Compound & Space group & System & Theory & Result & observed \\
\hline
AlGaP2 & P-4m2 & - & DFT (PBEsol) & calculated density 3.246 g cm⁻³; average distance from each atom to its closest neighbor 2.361 Å; average distance d_avg from Al to the 4 nearest atoms 2.363 Å; average distance d_avg from Ga to the 4 nearest atoms 2.361 Å & - \\
intermetallic TiWAl₆ & Cmmm & - & DFT (PBEsol) & calculated density 5.425 g cm⁻³; average distance from each atom to its closest neighbor 2.677 Å; length of lattice vector a 5.356 Å; b-axis lattice constant 8.390 Å; cell parameter along the c axis 5.362 Å; average distance from the Ti site to its 12 nearest neighbors 2.777 Å & - \\
intermetallic PbHg₂ & P6/mmm & - & DFT (PBEsol) & calculated density 13.30 g cm⁻³; average distance from each atom to its closest neighbor 3.082 Å; length of lattice vector a 5.074 Å; cell parameter along the c axis 3.408 Å; average distance from the Pb site to its 14 nearest neighbors 3.392 Å & - \\
strontiofluorite (strontium fluoride) & - & - & DFT (PBEsol) & calculated density 4.372 g cm⁻³; average distance from each atom to its closest neighbor 2.493 Å; length of lattice vector a 5.757 Å; average distance from the Sr site to its 8 nearest neighbors 2.493 Å & density 4.24 g/cm³ (fluorite), a = 5.8 Å (fluorite type) \\
AlSb (aluminum antimonide) & F4̄3m & - & DFT (PBEsol) & calculated density 4.236 g cm⁻³; average distance from each atom to its closest neighbor 2.665 Å; length of lattice vector a 6.156 Å; average distance from the Sb site to its 4 nearest neighbors 2.665 Å & density 4.2 g/cm³ (zincblende), a = 6.136 Å (zincblende, 298 K) \\
intermetallic CuAl & P6̄m2 & - & DFT (PBEsol) & calculated density 5.668 g cm⁻³; average distance from each atom to its closest neighbor 2.564 Å; length of lattice vector a 2.761 Å; cell parameter along the c axis 4.017 Å; average distance from the Cu site to its 12 nearest neighbors 2.663 Å & CuAl (η, C2/m): density 5.31 g/cm³ \\
Si₂P₂O & Cmc2₁ & - & DFT (PBEsol) & calculated density 2.474 g cm⁻³; average distance from each atom to its closest neighbor 1.889 Å; length of lattice vector a 10.04 Å; b-axis lattice constant 6.184 Å; cell parameter along the c axis 5.801 Å; average distance from the P site to its 3 nearest neighbors 2.245 Å & - \\
Nb₂AsP & P6̄m2 & - & DFT (PBEsol) & calculated density 7.413 g cm⁻³; average distance from each atom to its closest neighbor 2.546 Å; length of lattice vector a 3.332 Å; cell parameter along the c axis 6.797 Å; average distance from the Nb site to its 6 nearest neighbors 2.567 Å & - \\
BiTlTeSe & C2/m & - & DFT (PBEsol) & calculated density 8.297 g cm⁻³; average distance from each atom to its closest neighbor 3.056 Å; length of lattice vector a 15.36 Å; b-axis lattice constant 4.365 Å; cell parameter along the c axis 7.492 Å; angle between the a and c axes of the conventional cell 98.92 degrees & - \\
HfAlCN & R3m & - & r2SCAN meta-GGA & calculated density 8.948 g cm⁻³; average distance from each atom to its closest neighbor 2.177 Å; length of lattice vector a 3.152 Å; cell parameter along the c axis 14.98 Å; average distance from the Hf site to its 6 nearest neighbors 2.243 Å & - \\
B3 aluminum phosphide & - & +0.8% strain applied along the [001] axis & DFT (PBEsol) & calculated density 2.349 g cm⁻³; average distance from each atom to its closest neighbor 2.370 Å; shortest Al–X distance (X in the first shell) 2.370 Å; maximum first-shell Al–neighbour separation r_max 2.370 Å; avg. transverse strain εT -0.269 % & unstrained AlP (cubic, F-43m): density 2.4 g/cm³ (300 K) \\
scheelite-type zirconium silicate & - & - & DFT (PBEsol) & calculated density 5.181 g cm⁻³; average distance from each atom to its closest neighbor 1.740 Å; length of lattice vector a 4.739 Å; cell parameter along the c axis 10.46 Å; average distance from the Si site to its 4 nearest neighbors 1.660 Å & density 5.19 g/cm³ (scheelite type), a = 4.738, c = 10.506 Å \\
rock-salt scandium nitride & - & +2% strain applied along the [001] axis & r2SCAN meta-GGA & calculated density 4.253 g cm⁻³; average distance from each atom to its closest neighbor 2.240 Å; shortest Sc–X distance (X in the first shell) 2.240 Å; maximum first-shell Sc–neighbour separation r_max 2.294 Å; avg. transverse strain εT -0.405 % & unstrained ScN (cubic, Fm-3m): density 4.21 g/cm³ (theoretical (fully dense) density) \\
intermetallic CuRhAl₂ & P4/mmm & - & DFT (PBEsol) & calculated density 7.006 g cm⁻³; average distance from each atom to its closest neighbor 2.570 Å; length of lattice vector a 4.206 Å; cell parameter along the c axis 2.954 Å; average distance from the Cu site to its 8 nearest neighbors 2.570 Å & - \\
sodium tin arsenide (NaSnAs) & P6₃mc & - & DFT (PBEsol) & calculated density 4.444 g cm⁻³; average distance from each atom to its closest neighbor 2.807 Å; length of lattice vector a 4.003 Å; cell parameter along the c axis 11.66 Å; average distance from the As site to its 3 nearest neighbors 2.692 Å & a = 4.015, c = 11.766 Å (single crystal, 300 K, single-crystal X-ray diffraction) \\
fcc rhenium & - & - & DFT (PBEsol) & calculated density 21.18 g cm⁻³; average distance from each atom to its closest neighbor 2.744 Å; length of lattice vector a 3.880 Å; average distance from the Re site to its 12 nearest neighbors 2.744 Å & Re (hcp, P63/mmc): density 21.02 g/cm³ (293 K) \\